Simulation summary

trigonal Sn2SiGe3 (#156) | optB88-vdW | lowest optical phonon at the zone centre (negative if imaginary) 41.37 cm⁻¹
cubic Rb2PdAuF6 (#225) | GGA-PBEsol (remark: doubtful: a missing or small moment may come from starting with too little spin, or none) | density of states within about 0.2 eV of the Fermi level 0.292 states/eV per atom
tetragonal LiCa2NS (#123) | r2SCAN meta-GGA | electron effective mass 0.41 electron masses
monoclinic Li2MgGeS2Se2 (#5) | DFT-LDA (remark: doubtful) | electron effective mass 0.28 electron masses
monoclinic SrLi2SiSSe3 (#8) | MACE-MPA-0 (machine-learned potential) | lowest optical phonon at the zone centre (negative if imaginary) 72.11 cm⁻¹
Rh2CdPb3 (Fmmm) | GGA-PBEsol | density of states within about 0.2 eV of the Fermi level 0.766 states/eV per atom | shear modulus (Hill average) 17.82 GPa | Young's modulus (Hill average) 50.04 GPa | Poisson's ratio (Hill average) 0.404 | longitudinal speed of sound in a polycrystal 3.118 km/s | transverse speed of sound in a polycrystal 1.253 km/s
hexagonal TiNb2N3 (#194) | vdW-DF3-opt2 | density of states within about 0.4 eV of the Fermi level 0.364 states/eV per atom
Nb4C3 (C2/m) | r2SCAN+SOC | formation energy -0.64 eV per atom
rhombohedral Ti2Pt2GePb (#160) | DFT-LDA | electron effective mass 0.64 electron masses
α-quartz GeO2 (P3121), +1.5% biaxial strain in the (0001) plane | PET-OMAD-S (machine-learned potential) | volume 13.9 Å³ per atom; vs measured: unstrained GeO2 (P3221): volume = 13.53 Å³/atom (diffraction)
NiAs-type SnCu (P63/mmc) | GGA-PBEsol | elastic Debye temperature 274.9 K
orthorhombic GaS (gallium(II) sulfide) (#58) | r2SCAN meta-GGA | longest distance from S to its first shell of neighbours 2.335 Å
tetragonal Mo2RuNi (#123) | rMS-RPBEl | density of states within about 0.2 eV of the Fermi level 0.613 states/eV per atom | mean Fermi velocity 5.122 10⁵ m/s
Hf2BC (Amm2) | GGA-PBEsol | density of states within about 0.2 eV of the Fermi level 0.325 states/eV per atom | mean Fermi velocity 5.100 10⁵ m/s | shear modulus (Hill average) 162.3 GPa | Young's modulus (Hill average) 390.8 GPa | Poisson's ratio (Hill average) 0.204 | longitudinal speed of sound in a polycrystal 5.745 km/s
orthorhombic MnPtNi4 (#65), under uniaxial strain of +1.5% in the [100] direction | r2SCAN meta-GGA | longest distance from Pt to its first shell of neighbours 2.621 Å | mean transverse strain -0.530 %
rhombohedral NiPd2Pt3Sb6 (#148) | r2SCAN+rVV10 | density of states within about 0.4 eV of the Fermi level 0.478 states/eV per atom | energy of mixing from NiPtSb2 and PdPtSb2 in the P-3m1 structure 12.76 meV/atom